{"formula": "NiBF₅", "sg": "P4/n", "xc": "PBE+U", "lattice constant a [Å]": 6.415, "lattice constant c [Å]": 3.899}
{"formula": "Ge2HfTiO6", "sg": "I4mm", "xc": "SevenNet-0 (machine-learned potential)", "formation energy [eV/atom]": -2.29}
{"formula": "beta-silicon carbide", "case": "uniaxial strain ε = -1% along [001]", "xc": "r²SCAN", "remark": "without LO-TO splitting", "highest zone-center phonon frequency [cm-1]": 803, "experiment": "unstrained SiC (3C (zinc blende), F-43m): highest zone-centre phonon = 797.5 cm⁻¹ (292 K, FTIR reflectance)"}
{"formula": "NaSrHfBiO₆", "sg": "F-43m", "xc": "GGA-PBE", "calculated smallest direct gap [eV]": 1.692}
{"formula": "LuNbSe₄", "case": "atomically thin sheet, εyy = +1.5%, other strain components zero, y in-plane and ⊥ shortest lattice vector", "xc": "GGA-PBEsol", "work function [eV]": 5.71}
{"formula": "LaNi12C6", "sg": "R-3m", "xc": "GGA-PBE", "net magnetic moment [μB/atom]": 0.00}
{"formula": "InBiPBr", "case": "atomically thin sheet, isotropic in-plane strain of +4%", "xc": "MS2", "remark": "doubtful", "ionization energy [eV]": 5.18}
{"formula": "TaWMo2Si8", "sg": "Pmmm", "xc": "SCAN", "density of states within about 0.4 eV of the Fermi level [states/eV per atom]": 0.202}
{"formula": "Ru₃Sn₂", "sg": "R-3m", "case": "cell parameters taken from Fe₃Sn₂", "xc": "GGA-PBEsol", "mean distance to the nearest neighbour [Å]": 2.596, "mean distance from the Ru site to its 11 nearest neighbours [Å]": 2.682}
{"formula": "NiAs-type molybdenum mononitride", "case": "biaxially strained by +2% in the (0001) plane, cell otherwise fixed", "xc": "GGA-PBEsol", "mean distance to the nearest neighbour [Å]": 2.184, "shortest distance from N to its first shell of neighbours [Å]": 2.184, "longest distance from N to its first shell of neighbours [Å]": 2.184}
{"formula": "Hg2TeS", "sg": "R-3m", "case": "on the lattice of Pb2TeS", "xc": "GGA-PBE", "remark": "doubtful", "mean Fermi velocity [10⁵ m/s]": 5.175}
{"formula": "Mn₃Fe₄Co", "sg": "C2/m", "case": "uniaxial strain ε = -2% along [100]", "xc": "GGA-PBEsol", "lattice constant a [Å]": 7.713, "lattice constant b [Å]": 5.609, "lattice constant c [Å]": 5.536, "density [g/cm³]": 8.621, "mean distance to the nearest neighbour [Å]": 2.384, "shortest distance from Fe to its first shell of neighbours [Å]": 2.384}
{"formula": "SmMnS₂Br", "sg": "Pnma", "xc": "GGA-PBE", "formation energy [eV/atom]": -1.67}
{"formula": "Ga2Se2Te", "sg": "R-3m", "xc": "rev-vdW-DF2", "formation energy [eV/atom]": -0.34}
{"formula": "zinc indium sulfide", "case": "atomically thin sheet, isotropic in-plane strain of -2.4%", "xc": "PET-MAD-S 1.6 (machine-learned potential)", "energy relative to the unstrained cell [meV/atom]": 13.80, "mean in-plane stress, positive in tension [N/m]": -5.172}
{"formula": "ordered Nb₀.₅Ta₀.₅C", "sg": "P4/mmm", "xc": "GGA-PBE", "lowest optical phonon at the zone centre (negative if imaginary) [cm⁻¹]": 176.1}
{"formula": "AgAu6Mg5", "sg": "P3m1", "case": "on the lattice of AgAu6In5", "xc": "GGA-PBEsol", "density of states within about 0.4 eV of the Fermi level [states/eV per atom]": 0.331}
{"formula": "CdPbSeTe", "sg": "P3m1", "xc": "GGA-PBEsol", "remark": "doubtful: it includes the strain energy of another functional's geometry", "formation energy [eV/atom]": -0.28}
{"formula": "CrFeCoAg", "sg": "F-43m", "case": "cell parameters taken from CrFeCoZn", "xc": "GGA-PBEsol", "mean distance to the nearest neighbour [Å]": 2.499, "mean distance from the Ag site to its 8 nearest neighbours [Å]": 2.499}
{"formula": "Ba₂TiSnO₆", "sg": "P4/mmm", "xc": "GGA-PBE", "volume [Å³/atom]": 13.9}
{"formula": "Nb₂MnCoSb₂", "sg": "R3m", "case": "uniaxial strain ε = +3% along [11-20]", "xc": "GGA-PBE", "volume [Å³/atom]": 18.0}
{"formula": "scheelite lanthanum niobate", "case": "biaxially strained by +1.5% in the (001) plane, cell otherwise fixed", "xc": "GGA-PBE", "remark": "without LO-TO splitting", "highest zone-center phonon frequency [cm-1]": 772, "experiment": "LaNbO4 (C2/c): highest zone-centre phonon = 803 cm⁻¹ (at room temperature, by Raman spectroscopy, on a polycrystal)"}
{"formula": "CdSnSeTe", "sg": "P-6m2", "xc": "rev-vdW-DF2", "density of states within about 0.2 eV of the Fermi level [states/eV per atom]": 0.190}
{"formula": "NbMoN₂", "sg": "P-3m1", "case": "(11-20) in-plane biaxial strain of +2%", "xc": "GGA-PBEsol", "volume [Å³/atom]": 10.4}